In the lab, LuO4Ta (P2/c) at ambient pressure shows a volume of 11.92 Å³/atom (diffraction). LuO4Ta (P-4m2) (3 GPa) was studied in PET-OMat-S (machine-learned potential), where its volume equals 11.1 A^3/atom.